DFT results

crystal  space group  case  method  remark  result  experimental value
SnCo8  I4/mmm  -  PET-OMat-S (machine-learned potential)  without LO-TO splitting  highest phonon wavenumber at q = 0 (without LO–TO splitting) 281 cm⁻¹  -
Al3GaBP5  R3m  -  DFT-PBEsol  doubtful  static εr 11.3  -
Sn2Cd3S3Se2  R3m  at 2 GPa  PET-OMAD-S (machine-learned potential)  -  lowest zone-center optical phonon frequency (negative if imaginary) 46.15 cm⁻¹  -
RhLaMgGe2  I-4m2  -  DFT-PBEsol  -  stiffness matrix element C33 177.3 GPa; stiffness matrix element C44 68.52 GPa; direction-averaged ωp 3.268 eV; free-carrier plasma energy in the ab plane 3.274 eV; product of resistivity and electron mean free path, averaged over directions 21.72 10⁻¹⁶ Ω m²; product of resistivity and electron mean free path in the ab plane 22.56 10⁻¹⁶ Ω m²  -
Ni2ZnCa2  Immm  (100) biaxial strain, ε = +1.6%  HSEsol  without LO-TO splitting  highest phonon wavenumber at q = 0 (without LO–TO splitting) 217 cm⁻¹  -
Sn2AuSb  R3m  -  DFT-r2SCAN  -  product of resistivity and electron mean free path in the ab plane 15.83 10⁻¹⁶ Ω m²; c-axis resistivity–mean free path product 6.804 10⁻¹⁶ Ω m²  -
ZrHf2SSe5  Cm  -  HSE06+D3  -  calculated lowest direct bandgap 2.023 eV  -
Ti2PbCaO6  Pmm2  -  DFT-r2SCAN  -  calculated lowest direct bandgap 3.148 eV  -
Ag2Ca2SeTeF2  P4mm  -  DFT-PBEsol  -  bulk modulus K 64 GPa  -
Al2CuPd  P4/mmm  -  DFT-PBEsol  -  stiffness matrix element C13 140.1 GPa; stiffness matrix element C33 188.0 GPa; stiffness matrix element C44 101.4 GPa; direction-averaged ωp 7.235 eV; free-carrier plasma energy in the ab plane 7.298 eV; bare c-axis plasma frequency ωp,c 7.106 eV  -
Li3SbS4  P-43m  (001) biaxial strain, ε = -0.5%  DFT-HSE06  -  calculated lowest direct bandgap 2.438 eV  -
K2SnWO6  Fm-3m  -  PET-MAD-S 1.6 (machine-learned potential)  without LO-TO splitting  highest phonon wavenumber at q = 0 (without LO–TO splitting) 888 cm⁻¹  -
2H-SiC  -  +1.5% [1-100]/[11-20] shear strain  DFT-r2SCAN  -  static εr 10.0  unstrained SiC (3C and 6H): static permittivity = 9.7
LiMn2GaO4  I-42m  -  DFT-HSE06  not the ground state  crystal density 4.237 g/cm³; mean nearest-neighbor separation 1.930 angstrom; lattice parameter a 4.648 angstrom; c lattice constant 9.089 angstrom; mean bond length between the Mn site and its 4 nearest neighbours 2.049 angstrom  -
GaInSc2N4  C2/m  -  vdW-DF3-opt2  -  calculated Eg 1.73 eV  -
SnPd3  Pmmn  -  DFT-HSE06  -  volume per atom 15.9 Å³/atom  SnPd3 (Pm-3m): volume = 15.61 Å³/atom (diffraction)
V3ScO6  R3  -  DFT-r2SCAN  -  crystal density 4.683 g/cm³; mean nearest-neighbor separation 1.984 angstrom; lattice parameter a 5.083 angstrom; c lattice constant 13.97 angstrom; mean nearest-neighbour (NN) distance of vanadium for a coordination number of 6 2.024 angstrom; mean nearest-neighbour (NN) distance of scandium for a coordination number of 6 2.118 angstrom  -
NiPt2Ti  I-4m2  -  DFT-HSE06  -  formation energy per atom -0.80 eV per atom  -
MgBePb2P2As2  P1  -  TPSS  -  formation energy per atom -0.06 eV per atom  -
zinc-blende BP  F-43m  -0.8% uniaxial strain along [001]  DFT-r2SCAN  -  volume per atom 11.6 Å³/atom  unstrained BP (F-43m): volume = 11.77 Å³/atom (diffraction)
LiF2H  P63/mmc  -  DFT-HSE06  -  calculated Eg 10.67 eV  -
Sr9Te2Se  C2/m  -  r²SCAN+SOC  -  near-Fermi-level density of states (DOS, window half-width ≈ 0.4 eV) 0.814 states/eV per atom  -
Bi2Ca5O2  P4/mmm  -  DFT-PBEsol  -  harmonic average of the effective mass of holes over crystal directions 0.175 m₀; Hill shear modulus 34.40 GPa; VRH-averaged elastic modulus E 85.30 GPa; stiffness matrix element C11 89.54 GPa; stiffness matrix element C12 53.68 GPa; stiffness matrix element C13 25.18 GPa  -
MgAuGaSe3  Cm  -  DFT-HSE06  -  calculated Eg 0.71 eV  -
Lu4S2TeSeH4  C2/m  -  optB88-vdW  -  calculated Eg 1.96 eV  -
Cu4AuZr  F-43m  -  DFT-r2SCAN  -  near-Fermi-level density of states (DOS, window half-width ≈ 0.2 eV) 0.526 states/eV per atom  -
AgGeP  R3m  -  DFT-HSE06  -  volume per atom 22.4 Å³/atom  -
NiPtIrHf  Pmmm  -  DFT-PBEsol  -  lowest zone-center optical phonon frequency (negative if imaginary) 120.0 cm⁻¹  -
Hf2ZnN  P63/mmc  -  DFT-PBEsol  -  formation energy per atom -1.03 eV per atom  -
ZnHg3MgTe5  R3m  +2.4% [11-20] uniaxial strain, lateral dimensions fixed  DFT-PBEsol  -  energy relative to the unstrained structure 3.675 meV per atom; uniaxial stress (+ tensile, − compressive) 1.472 GPa  -
GaYSi2  P4/mmm  -  DFT-PBEsol  -  calculated Eg 0.00 eV  -
B5N3P2  Cm  -  DFT-r2SCAN  -  mean nearest-neighbour (NN) distance of phosphorus for a coordination number of 4 1.930 angstrom  -